## Mo2Se3Te [Pmm2]
HSE06@PBE results
theoretical minimum direct energy gap: 1.353 eV
experiment: Mo2Se3Te (alloy, P63/mmc): optical gap = 1.42 eV (1 layer, photoluminescence peak)

## Nb2Ti3N5 [I4/mmm], ε_[100] = +3%, uniaxial
DFT-PBEsol results
V/N: 9.9 Å³ per atom

## Ge9Si [I-4m2]
DFT-HSE06 results
theoretical bandgap energy: 0.91 eV

## PdPtSn2 [Pmn21], sheared by +4.5% between the [010] and [100] axes
rSCAN results
density of states within about 0.2 eV of the Fermi energy: 0.235 states/eV per atom

## Hf2Nb3CN4 [Cm]
DFT-PBEsol results
minimum distance from N to its nearest neighbors: 2.153 angstrom
maximum distance from N to its first-shell neighbors: 2.369 angstrom

## Ga3Al2InN3P3 [P31m], +1.5% biaxial strain in the (11-20) plane
DFT-PBE results
strain perpendicular to the (11-20) plane: -1.230 %

## MgZnO2 [P4/mmm], ε_[110] = -1.5%, uniaxial
HSE06@PBE results
theoretical bandgap energy: 3.53 eV
experiment: Mg0.5Zn0.5O (alloy): band gap = 4.5 eV (film, metastable solid solution)

## CdZnW2O8 [P2], sheared by +4.5% between the [001] and [010] axes
DFT-PBE results
remark: doubtful
hole conductivity effective mass (directional harmonic mean): 1.899 m_e

## Sr5Zr3Si8 [C2]
DFT-PBE results
formation energy from the elements: -0.39 eV/atom

## ZrSi3C2Ge2 [P3m1]
revPBE results
density of states within about 0.2 eV of the Fermi energy: 0.292 states/eV per atom

## Sr2TiNbO6 [P4/mmm], (110) biaxial strain, ε = +1.2%
MACE-MPA-0 (machine-learned potential) results
V/N: 13.2 Å³ per atom

## TiPtTe4 [P2/m]
PBE+D3(BJ) results
formation energy from the elements: -0.43 eV/atom